DFT results

CsHSe, thin film exposing the (100) face, slab thickness of about 10 Å, indexed in the ordered cell, Cs atoms nearest the surface replaced with Na | HSE06 hybrid DFT | electron affinity χ: 2.10 eV
rocksalt PbPo, (001) face, 13.1 Å thick film | rVV10 | electron affinity χ: 3.88 eV
TiCu2Rb2S4 (#132) | DFT-LDA | calculated widest gap in the density of states around E_F: 1.646 eV | calculated energy separation between the highest filled and lowest empty states: 1.646 eV; vs measured: optical gap 2.19 eV (at an unstated temperature, from optical measurements)
LaMg6Ca (#187), Mg_{La}⁰, 48-atom host supercell | r2SCAN meta-GGA | DOS within ~0.4 eV of E_F: 0.659 states/eV per atom
Al6Ni5Pt (#123), Ni_{Pt}⁰, 48 atoms per supercell, pure elements as reference | r2SCAN meta-GGA | defect formation energy: 0.58 eV
Y2NiGe, (010) film, about 8 Å thick (on the ordered crystal's own axes) | DFT (PBEsol) | calculated energy band gap: 0.00 eV
MnNb2Si2 (#127) | HSE06 hybrid DFT (remark: not the ground state) | calculated energy band gap: 0.00 eV
FrCu3S2 (P-3m1), neutral O interstitial, 36-atom cell, from the pure elements | mBEEF (remark: doubtful: it includes the strain energy of another functional's geometry) | defect formation energy: -0.08 eV
Rb2CaSn2Se4 (C2/m) | DFT (PBEsol) | average volume per atom: 31.1 Å^3/atom
ZnSr (#62), (001) face, 15.5 Å thick film | HSE06 hybrid DFT | workfunction: 2.70 eV
Al5V (#182) | r2SCAN meta-GGA | magnetization M: 0.14 μB per atom
PbCdSn2Te4 (P2/m), neutral Te vacancy (next to 1 Cd, 2 Pb and 3 Sn), 32-atom cell, from the pure elements | DFT (PBEsol) | defect formation energy: 1.86 eV
WZrO4 (#141), Ta_{Zr}, substituted fraction x = 1/4 | HSE06 hybrid DFT (remark: doubtful: it includes the strain energy of another functional's geometry) | energy of substitution: 3.30 eV
Ta2Se3 (#11), (010) face, 10.1 Å thick film | DFT (PBEsol) (remark: doubtful: this method may have relaxed the cell to another structure than the given one) | surface energy per unit area: 0.99 J m-2
Gd2Si2O7 (P21/c) | MACE-MPA-0+D3(BJ) (machine-learned potential) | average volume per atom: 13.4 Å^3/atom; vs measured: Gd2Si2O7 (P-1): volume 12.29 Å³/atom (diffraction)
ZrS2 (#227), (001) face, 10.3 Å thick film | HISS (remark: doubtful: it includes the strain energy of another functional's geometry) | surface energy per unit area: 0.57 J m-2